Formula	Symmetry	Case	observed	Method	Remark	Result
monoclinic BaB₈O₆	C2/m, monoclinic	-	-	r2SCAN	-	formation energy -1.7 eV per atom
ferroelectric orthorhombic ZrO₂	-	-	volume 11.28 Å³/atom (diffraction)	r2SCAN	-	V/N 11 Å³ per atom
Ba3CdNb2O9	P-3m1	-	-	r2SCAN	-	static dielectric constant κ 77
LiAlW2O8	P-4m2	-	-	r2SCAN	-	magnetic moment per atom 0.0 μB per atom
ZnGa2GeO6	R3	-	-	HSE06	-	formation energy -1.8 eV per atom
cubic RhPS	P2₁3, cubic	-	-	r2SCAN	without LO-TO splitting	ω_max(Γ) 469 cm⁻¹
monoclinic Tl₄Ba	C2/m, monoclinic	-	-	r2SCAN	-	magnetic moment per atom 0.0 μB per atom
monoclinic SiO₂H₂F₂	P2₁/c, monoclinic	-	-	HSE06	-	calculated Eg (direct) 8.30 eV
cubic InTlBr₂	Fm3̄m, cubic	temperature: 300	-	self-consistent phonons (a learned potential corrected by r2SCAN+rVV10, on DFT's structure as the potential relaxed it when warm)	-	lowest static mode wavenumber in the superlattice at room temperature from SCPH using an r2SCAN-corrected machine-learned force field 13 cm⁻¹; lowest static phonon frequency among unit-cell-doubling modes at room temperature from SCPH using an r²SCAN-corrected interatomic potential 14 cm⁻¹; lowest static optical phonon frequency at Γ (SCPH, r²SCAN-corrected potential, 300 K) 34 cm⁻¹; lowest optical phonon frequency at q = 0 in the static limit, if the mode is polar, at room temperature from SCPH with a machine-learned potential corrected to r2SCAN 34 cm⁻¹; degree of anharmonicity σ at room temperature from SCPH, as relaxed with a machine-learning potential corrected to r²SCAN+rVV10 0.57; vibrational free energy at room temperature from SCPH with an r2SCAN-corrected potential -110.4 meV per atom
CdSbBr2	P-3m1	-	-	r2SCAN+D4	-	minimum VB1–VB2 splitting over states near the VBM 0.00 eV; minimum eigenvalue of the hole effective-mass tensor 0.25 mₑ; energy separation to the next band at the valence band maximum 0.00 eV; avg. intralayer hole eff. mass 0.25 mₑ
Mg6AuGa2	P-62m	-	-	r2SCAN	-	flat-surface absorptance averaged over the solar spectrum 24 %; −ε′/ε″ (300 nm) 2.25; reflectance R at λ = 300 nm 78 %; visible light transmission (VLT) at 10 nm film thickness 16 %; reflectivity difference ΔR between polarisations at λ = 300 nm 1 points; second-highest principal plasma energy divided by the highest 0.77
rhombohedral MoZrLi₂O₆	R3, rhombohedral	-	-	HSE06, of the electrons alone, at long wavelengths	-	linear birefringence 0.044; optical refractive index 2.140
MgIn2Se4	Fd-3m	-	-	r2SCAN+rVV10	-	formation energy -0.9 eV per atom
orthorhombic CrSBr	Pmmn, orthorhombic	-	-	r2SCAN, averaged at 300 K	-	⟨mh*⟩ 1.10 mₑ
Li3ClF6	C2/m	-	-	HSE06	-	formation energy -2.0 eV per atom
hexagonal Ta₃Na₂O₆	P6̄2m, hexagonal	-	-	r2SCAN+rVV10	-	mass density 8.74 g/cm³; formation energy with respect to competing phases 80 meV per atom; cohesive energy 6.62 eV per atom; N(EF) 0.17 per eV per atom
trigonal GaNiSi₂	P3m1, trigonal	-	-	r2SCAN+rVV10	-	mass density 4.98 g/cm³; formation energy with respect to competing phases 45 meV per atom; cohesive energy 4.64 eV per atom; N(EF) 0.23 per eV per atom
hexagonal AlInCa	P6₃mc, hexagonal	-	-	r2SCAN, for the best-conducting or the mean polarisation	above a zero of ε1 at 0.53 eV that is too damped to count	energy ħω_pl of the lowest plasma resonance (highest-conductivity or mean polarisation) 12.18 eV
cubic OsPo₂	Pa3̄, cubic	temperature: 300	-	Boltzmann equation in PET-MAD, on a structure that the potential relaxed and DFT didn't	-	average lattice thermal conductivity at room temperature from the Boltzmann transport equation with a machine-learned potential 11.07 W/(m·K); κph at room temperature along the most thermally conductive direction, from the BTE using a machine learning potential (MLP) 11.07 W/(m·K); Boltzmann-transport lattice thermal conductivity κl along the poorest-conducting direction at room temperature from a machine-learned force field 11.07 W/(m·K); anisotropy factor κ_lat(max)/κ_lat(min) at room temperature from the BTE with MLIP force constants 1.00; average lattice thermal conductivity without isotope scattering at room temperature from the Boltzmann transport equation with a machine-learned interatomic potential 11.12 W/(m·K); mean relative phonon linewidth at room temperature (BTE, machine-learning potential) 0.4 %
tetragonal perovskite CaRbF₃	-	-	-	HSE06, of the electrons alone, at long wavelengths	-	linear birefringence 0.003; optical refractive index 1.419
orthorhombic TiCs₂Te₂S	Cmc2₁, orthorhombic	-	-	the learned potential PET-MAD, at its own relaxed structure and not DFT's	-	V0 (MLIP-relaxed structure) 40.72 Å³ per atom; ML-potential energy of formation for structures optimised with the same potential -1.302 eV per atom; energy relative to competing phases from a machine-learning potential at its own optimized geometries 37 meV per atom
Li2Hg2GeTe5	C2	-	-	HSE06 with spin-orbit coupling	-	HSE06 spin splitting at the conduction band minimum 3 meV; HSE06 Rashba coefficient αR at the CBM 0.27 eV Å; single-axis share of the spin texture at the conduction band minimum in HSE06 57 %; overall proportion of CBM spin polarization along one axis from HSE06 57 %; valley splitting Δv of the valence band edge at the HSE06 level 0.000 meV; HSE06+SOC band gap indirectness (E_dir − Eg) 0.00 eV
tetragonal Ni₄NaCsAs₄	P4/mmm, tetragonal	-	-	r2SCAN	-	formation energy -0.4 eV per atom
monoclinic SnAuAs	Cc, monoclinic	-	-	r2SCAN with spin-orbit coupling	-	r2SCAN spin splitting at the conduction band minimum 76 meV; r2SCAN share of the spin texture along one axis near the VBM 72 %; VBM spin splitting (r2SCAN) 141 meV; r2SCAN-calculated Rashba SOC parameter α of the VB edge 1.79 eV Å; valley splitting energy at the top of the valence band with the r2SCAN meta-GGA 0.000 meV